Computed values

Calculations on Sr2Sn (Fm-3m, #225) with PBEsol yield a B0 of 27 GPa.
Calculations on GaAl2N2Sb (P21, #4) with AM05 (remark: doubtful: it includes the strain energy of another functional's geometry) yield a formation energy of -0.55 eV/atom.
With PBEsol, we obtain for AlB2-type scandium diboride (ε_biax = +1.6% in the (0001) plane) (remark: without LO-TO splitting) a highest Γ-point phonon frequency of 727 1/cm.
With BEEF-vdW, we obtain for ordered Ta0.75Nb0.25Se2 (R-3m, #166) an electronic DOS in a window of about ±0.4 eV centered on the Fermi energy of 0.528 states/eV per atom.
Calculations on Sc2InYN4 (R3m) with PBEsol (remark: doubtful) yield a harmonic mean of the directional hole effective masses of 0.406 m_0.
With PET-MAD-S 1.6 (machine-learned potential), we obtain for MoV2C2 (R-3m, #166) (keeping the ZrV2C2 lattice) (remark: without LO-TO splitting) a highest Γ-point phonon frequency of 599 1/cm.
Calculations on WPt2 (I4/mmm, #139) with HISS+SOC yield a cell volume per atom of 15.2 Å³/atom.
With r2SCAN, we obtain for Rb2ZnCdOSe2 (Cm, #8) an average ε∞ of 4.447 and a direction-averaged n(0) of 2.109.
With PET-OMat-S (machine-learned potential), we obtain for ordered In0.5Al0.5P0.5Sb0.5 (Pmc21, #26) a VRH shear modulus G of 28.51 GPa, a Young's modulus E in the Hill approximation of 72.52 GPa, a Poisson's ratio (Hill) of 0.272, a Vickers hardness (empirical model) of 4.305 GPa, a longitudinal wave speed cL in a polycrystal of 4.556 km s⁻¹ and a polycrystalline transverse sound velocity of 2.549 km s⁻¹.
With SCAN+rVV10, we obtain for CdZn2SeTe2 (P2, #3) (+1.2% [010] uniaxial strain) a theoretical Eg^dir of 0.802 eV.
Calculations on K3ScCl6 (R-3, #148) (+0.8% [0001] uniaxial strain) with MACE-MPA-0 (machine-learned potential) yield an E(ε) − E(0) of 0.109 meV/atom and a uniaxial stress σ (positive in tension) of 0.137 GPa.
With HSE06, we obtain for Zr2ZnGa3 (R-3m, #166) (remark: doubtful: it includes the strain energy of another functional's geometry) a formation energy of -0.56 eV/atom.
With PBEsol, we obtain for TiPtAuZn (I-4m2, #119) a Poisson's ratio (Hill) of 0.437.
Calculations on Ta4NbMo2 (Cmmm) with PBEsol yield an electronic DOS in a window of about ±0.4 eV centered on the Fermi energy of 0.902 states/eV per atom, a VRH shear modulus G of 51.25 GPa, a Young's modulus E in the Hill approximation of 142.5 GPa, an ω_max(Γ) of the simulation cell of 321.4 1/cm, a ΔE_mix vs. P6/mmm Ta4Nb3 and P6/mmm Ta4Mo3 of -4.666 meV/atom and a Poisson's ratio (Hill) of 0.390.
With MACE-MPA-0 (machine-learned potential), we obtain for LiAg2In3O6 (C2/m, #12) a formation energy of -1.37 eV/atom.
Calculations on ScRhPtIn (I-4m2, #119) with PET-OMat-S (machine-learned potential) yield a formation energy of -0.87 eV/atom.
Calculations on Zr2NbN3 (Immm) with r2SCAN yield an a-axis lattice constant of 3.198 angstrom, a b of 4.519 angstrom, a c-axis lattice parameter of 9.639 angstrom, a D_calc of 7.567 g/cc and an average nearest-neighbour interatomic distance of 2.248 angstrom.
Calculations on ordered MgSn0.5Ge0.5P2 (I-4, #82) with HSE06 yield a theoretical electronic band gap of 2.27 eV.
With PBEsol, we obtain for GeHfO3 (P21/m, #11) (remark: doubtful) a harmonic mean of the directional hole effective masses of 1.405 m_0.
Calculations on BaIrSiO6 (P312, #149) with LAK yield a theoretical electronic band gap of 0.15 eV.
Calculations on K3InP2 (Ibam) with r2SCAN+D4+SOC yield a formation energy of -0.51 eV/atom.
With HSE12, we obtain for BeMg3TeS3 (R3m, #160) a theoretical Eg^dir of 3.109 eV, a harmonic mean of the directional hole effective masses of 0.681 m_0, a VRH shear modulus G of 24.55 GPa, a Young's modulus E in the Hill approximation of 64.79 GPa, an elastic tensor component C11 of 96.84 GPa and an elastic tensor component C12 of 39.05 GPa.
Calculations on CaZn4 (I4/mmm, #139) with PBEsol yield a ρλ along the c-axis of 10.06 10⁻¹⁶ Ω m².
Calculations on Hf2NbSb (P4/mmm) with r2SCAN yield a formation energy of -0.38 eV/atom.
With PBEsol, we obtain for Ca2C3 (Pnnm, #58) a lowest ω_opt(Γ) (< 0 if imaginary) of 52.80 1/cm, an average ε∞ of 6.185 and a direction-averaged n(0) of 2.487.
Calculations on HfSiO4 (hafnium silicate) (I41/amd, #141) (ε_biax = +1.5% in the (001) plane) with r2SCAN yield an out-of-plane strain ε⊥ for the (001) orientation of -0.877 %.
With optB88-vdW, we obtain for CaPdGa2Ge (I4mm, #107) (remark: without LO-TO splitting) a highest Γ-point phonon frequency of 211 1/cm.
With PET-MAD-S 1.6 (machine-learned potential), we obtain for KAuSe2 (P4/mbm, #127) (ε_biax = -2% in the (100) plane) a cell volume per atom of 27.3 Å³/atom. Experiment gives unstrained KAuSe2 (P4/mbm) a volume of 27.16 Å³/atom (diffraction).
With PET-OMAD-S (machine-learned potential), we obtain for TiNi2 (Fd-3m) (-1.6% uniaxial strain along [001]) a cell volume per atom of 12.0 Å³/atom.
Calculations on ordered Mg0.5Cd0.5Se0.5S0.5 (I41md, #109) with PBEsol (remark: doubtful) yield an average ε∞ of 8.224 and a direction-averaged n(0) of 2.868.
With rVV10, we obtain for GaSnSe3 (P-31m, #162) (remark: without LO-TO splitting) a highest Γ-point phonon frequency of 217 1/cm.
Calculations on ordered Sc0.5Ga0.5N (P2/m, #10) with LAK yield a theoretical Eg^dir of 1.950 eV.